{"formula": "(10-10)-oriented w-BN surface", "sg": "P6_3mc", "case": "t_film = 4.4 Å", "xc": "HSE06@PBE", "electron affinity [eV]": 1.0, "observed": "BN (cubic, F-43m): electron affinity -0.3 eV"}
{"formula": "Mo3S5Se", "case": "sheet", "xc": "HSE06", "remark": "doubtful", "electron affinity [eV]": 4.3}
{"formula": "O4WZn", "case": "(001) film, around 7 angstroms thick, outermost oxygen swapped out for sulfur", "xc": "HSE06", "electron affinity [eV]": 4.7}
{"formula": "WMo2S6", "case": "sheet", "xc": "r²SCAN", "electron affinity [eV]": 4.2}
{"formula": "(010)-oriented Ge2N4Si surface", "sg": "P2_1/m", "case": "t_film = 7.6 Å", "xc": "PBEsol", "electron affinity [eV]": 4.9}
{"formula": "GaIn3Se3Te", "sg": "Cm", "case": "sheet, 2 monolayers", "xc": "HSE06@PBE", "remark": "doubtful", "electron affinity [eV]": 4.4}
{"formula": "(11-20)-oriented ordered In0.5Ga0.5As surface", "sg": "P3m1", "case": "t_film = 8.3 Å", "xc": "r²SCAN", "electron affinity [eV]": 3.8}
{"formula": "PaSb2", "case": "(100) film, ca. 9 Å thick", "xc": "PBEsol", "electron affinity [eV]": 4.3}
{"formula": "Br6GeHg", "case": "sheet", "xc": "r²SCAN", "electron affinity [eV]": 5.3}
{"formula": "(110)-oriented zinc-blende SZn surface", "sg": "F-43m", "case": "t_film = 7.6 Å", "xc": "HSE06@PBE", "electron affinity [eV]": 3.2, "observed": "electron affinity 3.8 eV ((110) face, photoemission ionisation energy minus band gap)"}
{"formula": "(001)-oriented Ag2BaSe4Ti surface", "sg": "I222", "case": "t_film = 8.4 Å", "xc": "PBEsol", "electron affinity [eV]": 4.4}
{"formula": "alpha-cristobalite GeO2", "sg": "P41212", "case": "(001) surface, 7.2 Å film", "xc": "HSE06@PBE", "electron affinity [eV]": 5.2}